Calculated properties

RuSi4P4 (P1, #1) by r2SCAN -> volume 17 Å³ per atom
Bi8ZrSi7O28 (Cm) by r2SCANh -> volume 14 Å³ per atom
Nd2MnGaO6 (P21/c, #14) by r2SCAN -> volume 12 Å³ per atom
B1 argentous fluoride by r2SCAN -> volume 15 Å³ per atom [observed: volume 14.89 Å³/atom (diffraction)]
Mg5AgGa2 (Pbam, #55) by r2SCAN -> volume 19 Å³ per atom
Ba2Sn (Pnma, #62) by r2SCAN+rVV10 -> volume 43 Å³ per atom
KPd2 (Fd-3m) by r2SCAN -> volume 20 Å³ per atom
BaCoTeO6 (P312, #149) by r2SCANh -> volume 14 Å³ per atom